Computed values

Sn3Ge7C2 (space group Cm); DFT (r2SCAN); a-axis length 14.42 Å; b-axis length 3.883 Å; c-axis lattice parameter 9.545 Å; density 5.745 g/cm3; mean nearest-neighbour distance 2.287 Å; conventional-cell β 106.0 degrees
trigonal ordered Hg0.25Zn0.75S0.5Se0.5 (space group P3m1, No. 156); PBE+D3 (remark: doubtful: the gap is so narrow that the bands may be inverted); directionally averaged hole effective mass (harmonic mean) 0.169 m_e
KLiO8I2 (space group R-3m), at 2.5 GPa; DFT (PBEsol); a-axis length 5.628 Å; c-axis lattice parameter 19.06 Å; density 4.076 g/cm3; mean nearest-neighbour distance 1.890 Å; d_min(Li–first shell) 2.293 Å; longest Li–X distance (X = first-shell neighbor) 2.293 Å
hexagonal AlN (space group P63/mmc, No. 194); DFT (PBE); calculated minimum direct band gap 5.095 eV [experiment: AlN (F-43m): smallest direct gap 5.93 eV (film, spectroscopic ellipsometry)]
rhombohedral Ag3AsS3 (space group R3c, No. 161); PBE0; calculated minimum direct band gap 3.035 eV [experiment: smallest direct gap 2.17 eV (optical absorption)]
hexagonal MgS (space group P63mc, No. 186), +2.4% biaxial (0001) strain at constant perpendicular cell length; DFT-LDA; mean nearest-neighbour distance 2.457 Å; d_min(Mg–first shell) 2.452 Å; longest Mg–X distance (X = first-shell neighbor) 2.470 Å
AuCu2AsTe4 (space group P-42m); DFT (PBE); calculated E_gap 0.00 eV
HgCl (space group I4/mmm), -1% biaxial strain in the (100) plane; rev-vdW-DF2; conduction-band effective mass 0.51 m_e
L21 Co2VSi; DFT (PBEsol); average DOS within approximately ±0.2 eV of the Fermi level 0.991 states/eV per atom; average v_F 1.887 10⁵ m/s; spin polarisation of the electronic states near the Fermi level 32.79 %; maximum atom-resolved spin moment 1.008 Bohr magnetons
monoclinic AgVF4 (space group C2/c, No. 15); PBE+U; atomic volume 15.5 Å³ per atom
Mg2CuZnO4 (space group P4mm); r2SCAN+rVV10; magnetic moment per atom 0.13 μ_B/atom
MnVC2 (space group P-6m2); MACE-MPA-0 (machine-learned potential); B_0 285 GPa
BiSbTe3, isolated sheet, biaxial in-plane strain ε = +0.8%; DFT (PBEsol) (remark: without LO-TO splitting); highest phonon wavenumber at q = 0 (without LO–TO splitting) 167 cm^-1
B2 ZrRu; PET-MAD-S 1.6 (machine-learned potential); atomic volume 17.5 Å³ per atom [experiment: volume 17.21 Å³/atom (diffraction)]
tetragonal CoAgAl2 (space group P4/mmm, No. 123), -3% biaxial (001) strain at constant perpendicular cell length; PET-OMat-S (machine-learned potential); E_strain 24.50 meV per atom; average in-plane stress (σ_xx + σ_yy)/2 (tensile > 0) -9.942 GPa
orthorhombic Co3Al (space group Immm, No. 71); BLYP; magnetic moment per atom 1.07 μ_B/atom
orthorhombic ordered Ba0.5Sr0.5Al4 (space group Cmmm, No. 65), uniaxial strain ∥ [100]: -1.6%; DFT (PBE); longest Sr–X distance (X = first-shell neighbor) 3.611 Å; average transverse strain 0.306 %
Bi2CrIrO6 (space group P4mm), on the lattice of Bi2CrCoO6; DFT (PBEsol); maximum atom-resolved spin moment 2.594 Bohr magnetons
monoclinic Ta4Co7Cu (space group C2/m, No. 12); DFT-LDA; average DOS within approximately ±0.4 eV of the Fermi level 1.339 states/eV per atom
Pd (space group Fm-3m); PBE+rVV10L; B_0 181 GPa [experiment: bulk modulus 180.8 GPa (300 K)]
half-Heusler NiMnSb (space group F-43m, No. 216), uniaxial strain ∥ [001]: -1.2%; DFT (PBEsol); magnetic moment per atom 1.33 μ_B/atom [experiment: unstrained NiMnSb (half-Heusler, MgAgAs-type C1b, F-43m): saturation moment per atom 1.317 μB (single crystal, 2 K, SQUID-VSM magnetometry)]
ordered WS0.5Se1.5, isolated sheet; DFT (PBE) (remark: doubtful); E_vac − E_VBM 5.05 eV
orthorhombic ordered In0.5Ga0.5Te (space group I222, No. 23), +1.6% biaxial strain parallel to (001); MACE-MPA-0 (machine-learned potential); atomic volume 31.7 Å³ per atom
W2TaReS8 (space group P-6m2), -1% uniaxial strain along [11-20]; r2SCAN+D3(BJ); average DOS within approximately ±0.4 eV of the Fermi level 0.313 states/eV per atom; spin polarisation of the electronic states near the Fermi level 21.38 %; maximum atom-resolved spin moment 0.473 Bohr magnetons; E_strain 0.852 meV per atom; uniaxial stress σ (positive in tension) -1.482 GPa